compound	space group	theory	remark	result	measured
CeNiC2	Amm2	PBE0	-	site-resolved spin magnetic moment of Ce 0.97 μB	ordered moment 0.25 μB (orthorhombic CeNiC2 type, for Ce, neutron diffraction)
CeRu4P12	Im-3	PBE+D3	-	site-resolved spin magnetic moment of Ce 0.00 μB	-
CsCeCdSe3	Cmcm, #63	PBEsol	-	site-resolved spin magnetic moment of Ce 0.97 μB	-
CeIr2	Fd-3m, #227	revPBE	-	site-resolved spin magnetic moment of Ce 0.00 μB	-
CeCoIn5	P4/mmm, #123	AM05	-	site-resolved spin magnetic moment of Ce 0.00 μB; site-resolved spin magnetic moment of Co 0.00 μB	-
hexagonal Ce3Al	-	rVV10	-	site-resolved spin magnetic moment of Ce 0.57 μB	-
Ce2O3	P-3m1	PBE	-	site-resolved spin magnetic moment of Ce 0.81 μB	-
CePO4	P21/c	optB88-vdW	-	site-resolved spin magnetic moment of Ce 0.95 μB	-
cerium hexaboride	Pm-3m, #221	PBE	-	site-resolved spin magnetic moment of Ce 0.71 μB	ordered moment 0.7 μB (CaB6 type, for Ce, 1.3 K)
CeRu2Si2	I4/mmm	B3LYP	-	site-resolved spin magnetic moment of Ce 0.99 μB	-
CeOs4P12	Im-3	OFR2	-	site-resolved spin magnetic moment of Ce 0.00 μB	-
cerium tetraboride	P4/mbm, #127	PBE0	-	site-resolved spin magnetic moment of Ce 0.00 μB	-
Tl2CeP2S7	P21/c, #14	PBE+D3	D3 may have made this false	site-resolved spin magnetic moment of Ce 0.95 μB	-
CeIn3	Pm-3m	RPBE	-	site-resolved spin magnetic moment of Ce 0.85 μB	ordered moment 0.65 μB (AuCu3 type, for Ce)
tetragonal cerium(III) vanadate	I41/amd, #141	r²SCAN+D3	-	site-resolved spin magnetic moment of Ce 0.85 μB	-
cerium tritelluride	Cmcm, #63	optB86b-vdW	-	site-resolved spin magnetic moment of Ce 0.68 μB	-